Simulation summary

monoclinic ordered PtSi0.25Ge0.75 [Pm, #6]
functional: MACE-MPA-0 (machine-learned potential)
remark: without LO-TO splitting
maximum zone-center phonon frequency (no LO-TO splitting): 339 cm^-1

orthorhombic LaNiAl2 [Cmmm, #65]
functional: DFT-PBEsol
remark: without LO-TO splitting
maximum zone-center phonon frequency (no LO-TO splitting): 357 cm^-1

wurtzite InSb, biaxial ε∥ = -1%, (0001) plane
functional: PET-OMAD-S (machine-learned potential)
remark: without LO-TO splitting
maximum zone-center phonon frequency (no LO-TO splitting): 176 cm^-1
observed: unstrained InSb (zinc blende, F-43m): highest zone-centre phonon = 180 cm⁻¹ (Raman spectroscopy)

hexagonal MgTe [P63mc, #186]
functional: WC
remark: without LO-TO splitting
maximum zone-center phonon frequency (no LO-TO splitting): 289 cm^-1